First-principles data

| Formula | Symmetry | Case | Functional | Remark | Result | experimental value |
|---|---|---|---|---|---|---|
| V2Sn2S7Se | Cm | no spin | DFT-PBE | - | lattice constant a 12.35 Å; lattice constant b 7.801 Å; lattice constant c 6.703 Å; density 3.896 g/cm³; mean distance to the nearest neighbour 2.373 Å | - |
| Na1 Nb1 O6 Sb2 | P4mm | - | DFT-HSE06 | - | theoretical smallest direct gap 2.175 eV | - |
| ordered Sc0.25In0.25Al0.5N | Pm | on the lattice of ScGaAl2N4 | DFT-PBEsol | - | theoretical band gap 2.57 eV | - |
| Sn2HfS6 | P-3m1 | - | GLLB-SC | doubtful | hole mass (harmonic mean over directions) 0.945 m_e | - |
| ordered Mg0.5Cd0.5S0.5Se0.5 | P3m1 | - | AM05 | - | volume 26.0 Å³ per atom | - |
| B5 Mn11 W6 | C2/m | - | DFT-PBE | - | net moment 0.04 μB per atom | - |
| Al2 Ga3 N6 Sc1 | P31m | +1% biaxial strain in the (0001) plane | DFT-HSE06 | - | theoretical band gap 3.87 eV | - |
| Cu4 O4 W1 | I4/mmm | - | DFT (LDA) | - | volume 10.3 Å³ per atom | - |
| Ga1 In2 N6 Sc3 | Cm | - | PET-MAD-S 1.6 (machine-learned potential) | - | lowest optical phonon at the zone centre (negative if imaginary) 84.39 cm⁻¹ | - |
| Nb1 S1 Te1 | F-43m | - | PET-OMat-S (machine-learned potential) | doubtful: the cell is unstable against strain in DFT | bulk modulus 50 GPa | - |
| 2H-WSe2 | P63/mmc | - | HSE06@PBE | - | theoretical band gap 1.38 eV | band gap = 1.2 eV (layer-type) |
| rutile TiO2 | P42/mnm | +1.5% shear strain between [100] and [001] | WC | - | theoretical smallest direct gap 1.853 eV | unstrained TiO2 (rutile, P42/mnm): smallest direct gap = 3.2 eV |
| Ba1 O6 Pb1 Sn2 | P4/mmm | +0.8% uniaxial strain along [110] | DFT-PBEsol | - | energy relative to the unstrained cell 0.577 meV/atom; uniaxial stress, positive in tension 1.788 GPa | - |
| Ag2 As1 P1 Pb1 | P4mm | - | DFT-PBEsol | - | density 7.485 g/cm³; mean distance to the nearest neighbour 2.692 Å; lattice constant a 3.941 Å; lattice constant c 7.554 Å; mean distance from the Ag site to its 8 nearest neighbours 2.714 Å | - |
| K2AgBr3 | P-3m1 | - | PET-MAD-S 1.6 (machine-learned potential) | - | lowest optical phonon at the zone centre (negative if imaginary) 42.38 cm⁻¹ | - |
| body-centered tetragonal ZnO | - | - | rigid-ion Morse (force field) | without LO-TO splitting | top optical phonon 723 cm⁻¹ | ZnO (P63mc): highest zone-centre phonon = 552 cm⁻¹ (the silent B1 mode, at 10 K, by inelastic neutron scattering, on a single crystal) |
| ScBiO3 | R32 | - | DFT-PBE | - | theoretical smallest direct gap 2.319 eV | - |
| Cd2 Mg1 O4 Sn1 | Amm2 | +1% uniaxial strain along [010] | MACE-MPA-0+D3(BJ) (machine-learned potential) | doubtful: it relaxed to a cell whose proportions differ from the given one's by over 8% | volume 14.7 Å³ per atom | - |
| La2MnHfO6 | P4/mmm | at 1.5 GPa | DFT-PBEsol | - | change in volume -0.873 % | - |
| Bi1 Mn2 O6 Sr1 | I4mm | spins ferromagnetic | DFT (LDA) | - | density of states within about 0.2 eV of the Fermi level 0.221 states/eV per atom; spin polarisation near the Fermi level 16.93 %; largest spin moment on one atom 2.617 μB | - |
| Co3 Mn3 S8 | R-3m | - | DFT-PBEsol | doubtful: it includes the strain energy of another functional's geometry | energy of formation -0.59 eV per atom | - |
| C14 Laves phase NbFe2 | - | - | DFT-r2SCAN | - | net moment 1.40 μB per atom | - |
| Hg1 P4 | P41212 | - | DFT-PBEsol | - | energy of formation 0.04 eV per atom | - |
| Fe3CoNi2 | C2/m | +2% uniaxial strain along [001] | PET-OMat-S (machine-learned potential) | - | volume 11.3 Å³ per atom | - |